Calculated properties

HSE06 hybrid DFT predicts that hexagonal As₁₅F₈₀P (P6̄m2) has a calculated band-gap energy of 7.2 eV.
r2SCAN meta-GGA predicts that orthorhombic BaSi₃O₇ (Ama2) has a modulus of rigidity of 35 GPa and an E-modulus of 86 GPa.
r²SCAN+rVV10 gives chalcopyrite silver thioaluminate a density of 3.94 g cm⁻³, an energy relative to competing phases of -61 meV atom⁻¹ and a cohesive energy (E_coh) of 4.17 eV/atom. Measurements on AgAlS2 (I-42d) find a density of 3.94 g/cm³ (chalcopyrite).
HSE06 hybrid DFT gives tetragonal Zn₂Mg₇As₂Te₆ (P4̄m2) a calculated band-gap energy of 1.6 eV.
r²SCAN+rVV10 predicts that orthorhombic Bi₂Sr₉Te₆ (Cmc2₁) has a ΔE_f of -1.7 eV/atom.
r2SCAN meta-GGA gives rhombohedral Ga₂Ni₃Si₃ (R3̄m) a density of 6.37 g cm⁻³, an energy relative to competing phases of 48 meV atom⁻¹, a cohesive energy (E_coh) of 4.56 eV/atom and a density of states at the Fermi level of 0.18 per eV per atom.
r²SCAN+rVV10 predicts that Ag2MgSnSe4 (I-4) has a ΔE_f of -0.6 eV/atom.
r²SCAN+rVV10 gives Cs8Mg3Cd9Te4S12 (Pc) a ΔE_f of -1.1 eV/atom.
QSGW with the vertex gives monoclinic MgCu₂Na₂Si₂Se₆ (C2) a bandgap E_g (QSGW + vertex) of 3.23 eV and a minimum vertical gap E_g,dir at the vertex-corrected QSGW level of 3.28 eV.
RPBE predicts that the (001) surface of Ti5N4 (I4/m) has a *CO adsorption energy ΔE from RPBE of -2.31 eV.
r2SCAN meta-GGA predicts that cubic ZnBe₃Po₄ (P4̄3m) has a bulk elastic modulus of 48 GPa.
HSE06 hybrid DFT gives orthorhombic Ca₂SiS₄ (calcium thiosilicate) (Pnma) a calculated band-gap energy of 4.3 eV.
r2SCAN meta-GGA predicts that orthorhombic Ir₂₄Ni₁₁Sb (Pmmm) has a bulk elastic modulus of 312 GPa.
r2SCAN meta-GGA predicts that rhombohedral MgPb₂TeO₆ (R3) has a volume per atom of 13 Å³ per atom. When MgPb2TeO6 (Fm-3m) is measured, the volume is 12.72 Å³/atom (diffraction).
r2SCAN meta-GGA predicts that monoclinic Mo₅N₈ (P2/m) has a volume per atom of 10 Å³ per atom.
HSE06 hybrid DFT predicts that tetragonal Gd₂Ge₂O₇ (gadolinium digermanate) (P4₁2₁2) has a calculated band-gap energy of 5.7 eV.
r²SCAN+U+rVV10 predicts that the (100) surface of CuMg(OH)4 (P-1) has a surface energy of 0.5 J/m^2.
GGA-PBEsol gives monoclinic Al₂Si₂O₇ (P2₁/c) (compare: mixture) a V_0 (PBEsol) of 9.44 Å³ per atom and an E_f (PBEsol) of -2.916 eV/atom. When Al2Si2O7 (phase not stated) is measured, the formation enthalpy is -767.5 kcal/mol (298 K).
r²SCAN+rVV10, for its lowest face gives triclinic SnFe₈Se₁₈ (P1̄) a surface energy of 0.42 J/m^2 and an ionisation potential (IP) of the facet of 4.38 eV.
r2SCAN meta-GGA gives Ga24NbB7N32 (P1) a density of 5.64 g cm⁻³, an energy relative to competing phases of 233 meV atom⁻¹ and a cohesive energy (E_coh) of 4.84 eV/atom.
r²SCAN+U predicts that V3(BO3)2 (Pnnm) has a volume per atom of 10 Å³ per atom.
r2SCAN meta-GGA gives Na3BO3 (P21/c) a modulus of rigidity of 27 GPa and an E-modulus of 70 GPa.
r2SCAN meta-GGA predicts that orthorhombic Nb₂N₃ (Pnma) has a ΔE_f of -1.1 eV/atom.
r²SCAN+rVV10 gives hexagonal ZnLi₂O₂ (P6₃/mmc) a calculated band-gap energy of 2.2 eV.
r2SCAN meta-GGA gives tetragonal Al₂Ni₄FeTi (P4/mmm) a volume per atom of 12 Å³ per atom.
r²SCAN+rVV10 gives rhombohedral TlInSe₂ (thallium indium selenide) (R3̄m) a ΔE_f of -0.6 eV/atom.
r2SCAN meta-GGA predicts that K2La2Zr3O10 (P21/c) has a bulk elastic modulus of 104 GPa.
LAK predicts that Si3P4 (Pmn21) has a volume per atom of 20 Å³ per atom.
r2SCAN meta-GGA predicts that orthorhombic PtPd₂Ge₃ (Pnma) has a density of 10.66 g cm⁻³, an energy relative to competing phases of 1 meV atom⁻¹, a cohesive energy (E_coh) of 4.70 eV/atom and a density of states at the Fermi level of 0.26 per eV per atom.
r²SCAN+D4 gives monoclinic MoBiO₄Cl (P2₁/m) a ΔE_f of -1.8 eV/atom.
r2SCAN meta-GGA gives rhombohedral KTaB₂O₆ (R3̄) a density of 4.47 g cm⁻³ and a cohesive energy (E_coh) of 6.59 eV/atom.
r2SCAN meta-GGA predicts that cubic MoV (Pm3̄m) has a modulus of rigidity of 65.7 GPa and an E-modulus of 180 GPa.